Simulation summary

compound, symmetry, theory, volume per atom [A^3/atom], experiment
Na2InO2F, Pmmn, DFT-r2SCAN, 12.2, -
alpha-CuAlCl4, -, r²SCAN+rVV10, 23.4, "CuAlCl4 (Pna21): volume 25.06 Å³/atom (293 K, diffraction)"
LiCaPb, P-6m2, DFT-r2SCAN, 25.8, "volume 25.73 Å³/atom (293 K, diffraction)"
SrSn2Cl6, #143, r²SCAN+rVV10, 25.4, -
KICl2, Pnma, r²SCAN+rVV10, 30.3, KICl2 (P21/c): volume 33.47 Å³/atom (diffraction)
Tl2SrF4, #139, DFT-HSE06, 22.1, -
AlCH, #129, rev-vdW-DF2, 10.9, -
Y2IrC2, I4/mmm, r²SCAN+rVV10, 16.3, -
Bi4O7, #62, r²SCAN+rVV10, 15.2, Bi4O7 (P-1): volume 15.47 Å³/atom (diffraction)
ScNb2C2P, #194, DFT-r2SCAN, 13.2, -
MoO3·H2O, #1, r²SCAN+D4, 10.2, -
Nowotny phase Mo5Si3C, -, DFT-r2SCAN, 13.3, -
RuPtBe2, #225, DFT-r2SCAN, 10.9, -
CaAl2ThO6, #26, DFT-r2SCAN, 10.6, -
Ca2RhH7, #65, DFT-r2SCAN, 11.2, -
AgBiBr4, P2/c, r²SCAN+rVV10, 31.0, -
HgScO2F, Pmmm, DFT-HSE06, 17.5, -
NbSi2P4H, #194, r²SCAN+rVV10, 17.0, -
NaBi3S2, #164, DFT-r2SCAN, 27.5, -
SbPI6, #146, r²SCAN+rVV10, 40.1, -
CuScO2, #166, DFT-HSE06, 10.9, volume 12.75 Å³/atom (diffraction)
CaInSe2, P4/nmm, r²SCAN+rVV10, 25.5, -
Ca3Al8B12, P4/mmm, DFT-PBEsol, 13.3, -
Cs2Ga2As2O7, #164, r²SCAN+rVV10, 19.3, -